Simulation summary

[DFT (PBE)] Tl (space group Im-3m): lattice constant a = 3.974 Å, density = 10.81 g/cm³, mean distance to the nearest neighbour = 3.442 Å, shortest distance between two atoms = 3.442 Å; vs measured: a = 3.88 Å (β, bcc), density 11.54 g/cm³ (β)
[AM05] AuCu2Sn (space group Cmcm) (remark: doubtful: it includes the strain energy of another functional's geometry): formation energy = -0.1 eV per atom
[DFT-LDA] FeNiB2 (space group Amm2), (010) surface, 7.0 Å film: surface energy = 3.6 J/m²
[DFT (r2SCAN)] CsFe2As2 (space group I4/mmm), (101) surface, 7.2 Å film: work function = 3.4 eV; vs measured: CsFe2As2 (122-type iron arsenide, I4/mmm): work function 1.3 eV ((001) face, photoemission spectroscopy)
[rev-vdW-DF2] Mo2Te3S (space group Cm), sheet, 2 layers (remark: doubtful): ionization energy = 4.5 eV
[DFT (r2SCAN)] Hf2SnSiO8 (space group I-4m2), neutral Hf vacancy (8-fold site), 24-atom cell, from the pure elements: formation energy = 18.8 eV
[DFT (PBEsol)] vacancy-ordered double perovskite cesium tellurium chloride: electron effective mass = 0.61 electron masses
[DFT (PBEsol)] NaTl (space group Fd-3m), (001) surface, 3.7 Å film: work function = 2.8 eV
[DFT (PBEsol)] FePI (space group #31): lattice constant a = 3.538 Å, lattice constant b = 5.049 Å, lattice constant c = 5.833 Å
[DFT (PBEsol)] (0001)-oriented LaAu3 surface (space group #194), 4.7 Å film (remark: doubtful): density of states within about 0.2 eV of the Fermi level = 0.416 states/eV per atom
[DFT-LDA] graphite (C) (space group P63/mmc), sheet, 1 layer (remark: doubtful): work function = 4.6 eV; vs measured: C (graphene monolayer on H-terminated SiC, P63/mmc): work function 4.79 eV (monolayer, film, frequency-modulated Kelvin probe force microscopy)
[MS2] NaAlSi (space group #129), under +0.75% of biaxial strain in the (001) plane: density of states within about 0.4 eV of the Fermi level = 0.111 states/eV per atom